Calculated properties

crystal; space group; system; experimental value; functional; remark; result
Ti2W5; #12; uniaxial strain ∥ [010]: -1.6%; -; DFT-PBEsol; -; "D(E) averaged from about 0.2 eV below to about 0.2 eV above EF 0.787 states/eV per atom; strain energy 4.122 meV atom⁻¹; uniaxial stress σ (positive in tension) -5.030 GPa"
CaInSn; #194; at 0.5 gigapascals; -; DFT-PBEsol; doubtful; D(E) averaged from about 0.2 eV below to about 0.2 eV above EF 0.342 states/eV per atom
Ti2VPtN; #123; (110)-plane biaxial strain: -0.5%; -; SCAN; -; D(E) averaged from about 0.2 eV below to about 0.2 eV above EF 0.539 states/eV per atom
VCo3B2; #191; -; -; optB88-vdW; -; D(E) averaged from about 0.2 eV below to about 0.2 eV above EF 0.819 states/eV per atom
Mo4Co3Ir; Pmm2; at 4 GPa; -; DFT-r2SCAN; -; D(E) averaged from about 0.2 eV below to about 0.2 eV above EF 0.883 states/eV per atom
TiPt2CoGe2; #187; at 9 gigapascals; -; DFT-r2SCAN; -; "D(E) averaged from about 0.2 eV below to about 0.2 eV above EF 0.623 states/eV per atom; degree of spin polarisation around EF -16.03 %; largest local spin magnetic moment μ_spin 1.510 μ_B"
Pt4CoAl5; #123; -; -; DFT-r2SCAN; -; "D(E) averaged from about 0.2 eV below to about 0.2 eV above EF 0.369 states/eV per atom; degree of spin polarisation around EF -1.83 %; largest local spin magnetic moment μ_spin 0.948 μ_B"
W4Pd; #69; -; -; vdW-DF2; -; D(E) averaged from about 0.2 eV below to about 0.2 eV above EF 0.592 states/eV per atom
CdPd5AlGa; #107; -; -; AM05; -; D(E) averaged from about 0.2 eV below to about 0.2 eV above EF 0.348 states/eV per atom
FeZrPb; Ima2; -; -; DFT-r2SCAN; -; D(E) averaged from about 0.2 eV below to about 0.2 eV above EF 0.716 states/eV per atom
iron monoaluminide (FeAl); #221; (111)-plane biaxial strain: -0.8%; unstrained FeAl (Pm-3m): ordered moment 0 μB (for Fe); DFT-PBEsol; -; "D(E) averaged from about 0.2 eV below to about 0.2 eV above EF 1.084 states/eV per atom; ⟨vF⟩ 3.215 10⁵ m/s; degree of spin polarisation around EF -71.04 %; largest local spin magnetic moment μ_spin 0.701 μ_B; strain energy 2.004 meV atom⁻¹; average in-plane stress (tensile positive) -3.611 GPa"
HfZr4In; #65; -; -; DFT-HSE06; -; D(E) averaged from about 0.2 eV below to about 0.2 eV above EF 0.915 states/eV per atom
VWB4; #47; uniaxial strain ∥ [100]: -2%; -; HISS+SOC; -; "D(E) averaged from about 0.2 eV below to about 0.2 eV above EF 0.282 states/eV per atom; strain energy 6.740 meV atom⁻¹; uniaxial stress σ (positive in tension) -13.46 GPa"
Au2CdZn; I4/mmm; -; -; SCAN; -; "D(E) averaged from about 0.2 eV below to about 0.2 eV above EF 0.237 states/eV per atom; ⟨vF⟩ 14.96 10⁵ m/s"
K2TaBr6; #225; uniaxial strain ∥ [110]: -1.2%; -; DFT-r2SCAN; -; "D(E) averaged from about 0.2 eV below to about 0.2 eV above EF 0.956 states/eV per atom; strain energy 0.291 meV atom⁻¹; uniaxial stress σ (positive in tension) -0.273 GPa"
CoNiGeSi; #6; (001)-plane biaxial strain: +0.5%; -; LAK; -; D(E) averaged from about 0.2 eV below to about 0.2 eV above EF 0.289 states/eV per atom
Mg4Au3Ga; #166; -; -; MS-PBEl; -; D(E) averaged from about 0.2 eV below to about 0.2 eV above EF 0.281 states/eV per atom
Ti5Cu4Al; P4/mmm; on the lattice of Ti5Ru4Al; -; DFT-r2SCAN; -; "D(E) averaged from about 0.2 eV below to about 0.2 eV above EF 0.653 states/eV per atom; degree of spin polarisation around EF -6.32 %; largest local spin magnetic moment μ_spin 0.674 μ_B"
AuGe4; #68; (010)-plane biaxial strain: -1.2%; -; mBEEF; -; "D(E) averaged from about 0.2 eV below to about 0.2 eV above EF 0.422 states/eV per atom; strain energy 22.27 meV atom⁻¹; average in-plane stress (tensile positive) 0.088 GPa"
NiCo3Ge3Si; #146; (10-10)-plane biaxial strain: -1.6%; -; DFT-PBEsol; -; "D(E) averaged from about 0.2 eV below to about 0.2 eV above EF 0.419 states/eV per atom; strain energy 6.528 meV atom⁻¹; average in-plane stress (tensile positive) -5.743 GPa"
PdIn; #221; (110)-plane biaxial strain: +2.4%; -; DFT-r2SCAN; -; "D(E) averaged from about 0.2 eV below to about 0.2 eV above EF 0.331 states/eV per atom; ⟨vF⟩ 10.70 10⁵ m/s; strain energy 9.940 meV atom⁻¹; average in-plane stress (tensile positive) 3.982 GPa"
Y2N3; #164; -; -; DFT-r2SCAN; -; D(E) averaged from about 0.2 eV below to about 0.2 eV above EF 1.221 states/eV per atom
Ga2SSe2; #160; -; -; r2SCAN+rVV10; -; D(E) averaged from about 0.2 eV below to about 0.2 eV above EF 0.166 states/eV per atom
WCu5; #38; -; -; DFT-r2SCAN; -; D(E) averaged from about 0.2 eV below to about 0.2 eV above EF 0.482 states/eV per atom